{"formula": "Ba2SrMoO6", "sg": "Fm-3m", "xc": "r2SCAN", "average volume per atom [Å³/atom]": 15.9}
{"formula": "Nb2Pd3Ag", "sg": "P4mm", "xc": "PBEsol", "average volume per atom [Å³/atom]": 15.8}
{"formula": "Ta2NbMo3", "sg": "I4/mmm", "case": "biaxially strained by -1.5% in the (001) plane", "xc": "r2SCAN", "average volume per atom [Å³/atom]": 16.4}
{"formula": "LiBa2Fe2N3", "sg": "C2/c", "xc": "HSE06", "average volume per atom [Å³/atom]": 17.5}
{"formula": "Sr2Mg2ZnAu3In4", "sg": "Cm", "xc": "r2SCAN", "average volume per atom [Å³/atom]": 24.2}
{"formula": "Ca4As2HBr", "sg": "R3m", "case": "R3m configuration, 20% heteroatomic pairs", "xc": "PET-OMat-S (machine-learned potential)", "average volume per atom [Å³/atom]": 26.7}
{"formula": "PbSe", "sg": "I-43m", "experimental value": "PbSe (Fm-3m): volume 28.45 Å³/atom (120 K, diffraction)", "xc": "r2SCAN", "average volume per atom [Å³/atom]": 58.4}
{"formula": "Hf4N", "sg": "Cmce", "xc": "PBEsol", "average volume per atom [Å³/atom]": 17.9}
{"formula": "MgZn3S2TeSe", "sg": "Pm", "xc": "PBEsol", "average volume per atom [Å³/atom]": 22.9}
{"formula": "2H-NbSe2", "experimental value": "volume 21.44 Å³/atom (diffraction)", "xc": "r²SCAN+D3(BJ)", "average volume per atom [Å³/atom]": 22.3}
{"formula": "Ga2Te5", "sg": "Cmc21", "case": "+1.6% [100] uniaxial strain", "xc": "HSE06+D3", "average volume per atom [Å³/atom]": 32.9}
{"formula": "Ti4CrN4", "sg": "I4/m", "case": "biaxially strained by +1.2% in the (001) plane", "xc": "CHGNet 0.3.0 (machine-learned potential)", "average volume per atom [Å³/atom]": 10.5}
{"formula": "Hg2PbSiAs4", "sg": "I-42m", "xc": "r2SCAN", "average volume per atom [Å³/atom]": 27.1}
{"formula": "GeClI", "sg": "Pnma", "xc": "rev-vdW-DF2", "average volume per atom [Å³/atom]": 30.0}
{"formula": "Zr3TaGa2C2", "sg": "P-3m1", "xc": "r2SCAN", "average volume per atom [Å³/atom]": 16.2}
{"formula": "Co3AgAl4", "sg": "P4/mmm", "case": "at 3 GPa", "xc": "PBEsol", "average volume per atom [Å³/atom]": 12.2}